Simulation summary

Within DFT (PBEsol), Ba5Sb4Te3 [#164] is found to have a volumetric mass density of 5.58 g/cm^3, an energy above the lowest-energy combination of other phases of 46 meV per atom and a density of states at the Fermi energy of 0.12 per eV per atom. MoSn15Ge16Si32 [P-4] was studied in r2SCAN meta-GGA, where its calculated band-gap energy equals 0.56 eV. Cu at infinite dilution in Hf3NbC4 [#166] was studied in r2SCAN meta-GGA, where its E_sol(Cu) equals 2.65 eV, its heat of solution of copper at its solubility limit equals 2.65 eV, its ΔV per Cu atom equals 9.3 Å3 and its change in heat of solution ΔH_sol on going from the elemental reference to saturation equals 0.00 eV. Within GW (G0W0 from r2SCAN), LiSr2Nd6Al3O16 [#123] (remark: 4f levels left out) is found to have a calculated band-gap energy of 4.66 eV. Within r2SCAN+rVV10, scandium(III) selenide [#70] is found to have a formation energy from the elements of -1.97 eV/atom. Within the study of adsorption in HSE06 (starting from r2SCAN's structures), the (102) surface of MgAl2SiP4 [I-42m] (slab: large) (remark: at this coverage) is found to have an E_ad of H using HSE06 of -0.13 eV. ZrPdAu2(201) surface [#59] was studied in r2SCAN meta-GGA (remark: on (201), next to Au and Zr), where its energy barrier for dissociating gaseous H2 on the surface (r²SCAN) equals 0.08 eV, its r2SCAN E_act for H2_ads dissociation equals 0.38 eV, its E_TS for H2 dissociation in r2SCAN equals 0.08 eV and its DFT-r2SCAN energy of side-by-side H2 dissociation products equals -0.49 eV. ReRh [#51] was studied in r2SCAN meta-GGA, where its r2SCAN resistivity of a square wire of width 8 nm at 300 K equals 12.5 μΩ cm. Within HSE06 hybrid DFT, ordered In0.5Ga0.5N [#115] is found to have a calculated minimum direct band gap of 1.17 eV and a calculated SOC-corrected band gap of 1.16 eV. As measured, In0.5Ga0.5N (alloy, wurtzite, P63mc) has a band gap of 1.75 eV (film, 295 K, optical absorption). Within HSE06 with spin-orbit coupling where it matters, averaged at 300 K, over all directions, Be4ZrN4 [#125] is found to have an average effective mass of holes with the HSE06 hybrid functional of 0.49 m_e. Within r2SCAN meta-GGA, a H interstitial in HfTa2C3 [#12] is found to have a binding energy of an extra hydrogen atom to the host lattice of -1.79 eV, a V(host + one H atom) − V(host) of 3.3 Å3 and a change in total magnetization of the cell upon insertion of one H atom of 0.00 μB. Within r2SCAN+rVV10, Ba2HfSnS6(11-1) surface [#14] is found to have a surface energy σ of 0.61 J/m².